{"compound": "TaNbC2", "space_group": "P3m1", "method": "PET-OMAD-S (machine-learned potential)", "C44 [GPa]": 186.7, "Poisson's ratio from the Hill-averaged bulk and shear moduli": 0.285, "aggregate compressional wave velocity VP [km/s]": 6.536, "speed of sound (shear waves, polycrystal) [km/s]": 3.581, "Debye temperature (elastic) [K]": 534.7}
{"compound": "Ga2Au2SSe3", "space_group": "P3m1, no. 156", "method": "PBE+D3(BJ)", "density of states within about 0.2 eV of the Fermi energy [states/eV per atom]": 0.316}
{"compound": "PtPdGeSi", "space_group": "Pmc21", "method": "LAK", "remark": "doubtful: it includes the strain energy of another functional's geometry", "ΔHf [eV atom⁻¹]": -0.39}
{"compound": "ZnSr2N2", "space_group": "I4/mmm, no. 139", "system": "+2% biaxial strain in the (001) plane", "method": "PBE", "lowest optical phonon frequency at Γ (imaginary shown as negative) [cm-1]": 110.5}
{"compound": "RuNb2ZrSi4", "space_group": "Pm, no. 6", "method": "PBEsol", "average Ru-site bond length (7 nearest neighbors) [Å]": 2.525}
{"compound": "simple cubic bismuth", "method": "PET-OMat-S (machine-learned potential)", "volume [A^3/atom]": 35.3, "measured": "Bi (R-3m): volume = 35.39 Å³/atom (diffraction)"}
{"compound": "cubic barium stannate", "method": "PBEsol", "electron band mass [mₑ]": 0.16, "measured": "BaSnO3 (cubic perovskite, Pm-3m): electron mass = 0.19 m_e (doped, film, 300 K, FTIR free carrier absorption with Hall carrier concentration)"}
{"compound": "tin monosulfide (SnS)", "system": "2D sheet", "method": "HSE06@PBE", "calculated minimum direct band gap [eV]": 1.793}